PuIn<sub>3</sub> (Pm-3m)
functional: DFT-LDA
remark: not the ground state
electronic density of states near the Fermi level (within about 0.2 eV): 2.352 states/eV per atom
average Fermi velocity: 1.448 10⁵ m/s
spin polarization ratio near the Fermi energy: 75.47 %
VRH shear modulus G: 44.18 GPa
VRH Young's modulus: 110.5 GPa
stiffness matrix element C11: 119.2 GPa

PtAu<sub>2</sub>AgIn<sub>2</sub> (R3m), pressure: 1.5 GPa
functional: r2SCAN+SOC
electronic density of states near the Fermi level (within about 0.2 eV): 0.373 states/eV per atom

NbW<sub>2</sub>Se<sub>2</sub>Te<sub>4</sub> (P3m1)
functional: r2SCAN+rVV10
electronic density of states near the Fermi level (within about 0.2 eV): 0.448 states/eV per atom

CoPt2 (I4/mmm), +2% biaxial strain in the (001) plane
functional: DFT-LDA
electronic density of states near the Fermi level (within about 0.2 eV): 1.075 states/eV per atom
average Fermi velocity: 3.843 10⁵ m/s
spin polarization ratio near the Fermi energy: -39.79 %
max. atomic spin moment m<sub>s</sub>: 1.912 μ_B

Mg<sub>2</sub>In<sub>3</sub> (R-3m)
functional: r2SCAN meta-GGA
electronic density of states near the Fermi level (within about 0.2 eV): 0.339 states/eV per atom

La<sub>2</sub>TiAlSe<sub>6</sub> (Fm-3m)
functional: r2SCAN meta-GGA
remark: doubtful
electronic density of states near the Fermi level (within about 0.2 eV): 0.683 states/eV per atom

La2PdP2 (P63/mmc), at 1.5 GPa
functional: WC
electronic density of states near the Fermi level (within about 0.2 eV): 0.283 states/eV per atom

Sc<sub>2</sub>HfNiCu<sub>2</sub>Al<sub>3</sub> (Amm2)
functional: MS-PBEl
electronic density of states near the Fermi level (within about 0.2 eV): 0.552 states/eV per atom

Mn8N (Fm-3m)
functional: DFT (PBEsol)
remark: doubtful
electronic density of states near the Fermi level (within about 0.2 eV): 0.852 states/eV per atom
spin polarization ratio near the Fermi energy: -29.05 %
VRH shear modulus G: 135.6 GPa
VRH Young's modulus: 340.9 GPa
stiffness matrix element C11: 349.0 GPa
stiffness matrix element C12: 176.2 GPa

HfTaAg (P4/nmm)
functional: r2SCAN-L
electronic density of states near the Fermi level (within about 0.2 eV): 0.830 states/eV per atom

Co7Ni2Cu (P3m1), -1.2% uniaxial strain along [0001]
functional: DFT (PBEsol)
electronic density of states near the Fermi level (within about 0.2 eV): 0.863 states/eV per atom
spin polarization ratio near the Fermi energy: -62.81 %
max. atomic spin moment m<sub>s</sub>: 1.587 μ_B
energy difference ΔE with respect to the unstrained lattice: 1.768 meV per atom
uniaxial normal stress (compression negative): -4.525 GPa

Ta<sub>5</sub>Bi (Cmmm)
functional: r2SCAN+D3(BJ)
electronic density of states near the Fermi level (within about 0.2 eV): 0.649 states/eV per atom

Cu2Sb-type MnAlGe, -2.25% (001) biaxial strain, out-of-plane dimension fixed
functional: HSE06 hybrid DFT
electronic density of states near the Fermi level (within about 0.2 eV): 0.344 states/eV per atom
spin polarization ratio near the Fermi energy: -19.31 %
max. atomic spin moment m<sub>s</sub>: 3.128 μ_B
measured: unstrained MnAlGe (P4/nmm): ordered moment = 1.4 μB (powder, for Mn, neutron diffraction)

Zr<sub>2</sub>Pt<sub>6</sub>B (Fm-3m)
functional: DFT-LDA
electronic density of states near the Fermi level (within about 0.2 eV): 1.129 states/eV per atom

Ca<sub>2</sub>Co<sub>3</sub>NiSi<sub>4</sub> (C222), with the lattice vectors of Yb<sub>2</sub>Co<sub>3</sub>NiSi<sub>4</sub>
functional: DFT (PBEsol)
remark: doubtful
electronic density of states near the Fermi level (within about 0.2 eV): 0.519 states/eV per atom

NiAs-type ZrTe
functional: WC
electronic density of states near the Fermi level (within about 0.2 eV): 0.406 states/eV per atom

Co2Ga2Se5 (P-3m1), at 1.5 GPa
functional: rVV10
remark: doubtful
electronic density of states near the Fermi level (within about 0.2 eV): 0.272 states/eV per atom

AlMo<sub>3</sub> (Fm-3m)
functional: vdW-DF3-opt2
electronic density of states near the Fermi level (within about 0.2 eV): 0.840 states/eV per atom
average Fermi velocity: 4.459 10⁵ m/s
VRH shear modulus G: 63.74 GPa
VRH Young's modulus: 174.5 GPa
stiffness matrix element C11: 264.4 GPa
stiffness matrix element C12: 200.9 GPa

RhLi<sub>7</sub> (Fm-3m)
functional: rSCAN
electronic density of states near the Fermi level (within about 0.2 eV): 0.367 states/eV per atom

Zr<sub>2</sub>NbB<sub>6</sub> (R-3m), with the lattice vectors of NbW<sub>2</sub>B<sub>6</sub>
functional: LAK
electronic density of states near the Fermi level (within about 0.2 eV): 0.184 states/eV per atom

Sc5HfCu4 (P4/mmm)
functional: r2SCAN+rVV10
electronic density of states near the Fermi level (within about 0.2 eV): 0.749 states/eV per atom

YRh<sub>2</sub>GeP (I4mm)
functional: r2SCAN meta-GGA
electronic density of states near the Fermi level (within about 0.2 eV): 0.534 states/eV per atom

Rh<sub>3</sub>AgCu<sub>2</sub>Al<sub>2</sub> (Pmmm), uniaxially strained by +1.6% along [010], zero transverse strain
functional: DFT (PBEsol)
electronic density of states near the Fermi level (within about 0.2 eV): 0.376 states/eV per atom
energy difference ΔE with respect to the unstrained lattice: 3.269 meV per atom
uniaxial normal stress (compression negative): 4.848 GPa

Co<sub>2</sub>PtNi<sub>3</sub> (P3m1), (0001) in-plane biaxial strain of -1.2%
functional: WC
electronic density of states near the Fermi level (within about 0.2 eV): 1.200 states/eV per atom
spin polarization ratio near the Fermi energy: -71.49 %
max. atomic spin moment m<sub>s</sub>: 1.781 μ_B
energy difference ΔE with respect to the unstrained lattice: 5.593 meV per atom
⟨σ<sub>∥</sub>⟩ (tension positive): -6.362 GPa